First-principles data

| crystal | space group | case | functional | remark | result | measured |
|---|---|---|---|---|---|---|
| MoS<sub>2</sub> | R-3m, no. 166 | - | optB88-vdW | doubtful: it includes the strain energy of another functional's geometry | formation energy -0.79 eV/atom | MoS2 (P63/mmc): formation enthalpy = -275.4 kJ/mol (298 K) |
| cotunnite-type SnCl<sub>2</sub> | - | initial structure: P21/c | rev-vdW-DF2 | - | V/N 25.9 Å^3/atom | volume = 26.49 Å³/atom (diffraction) |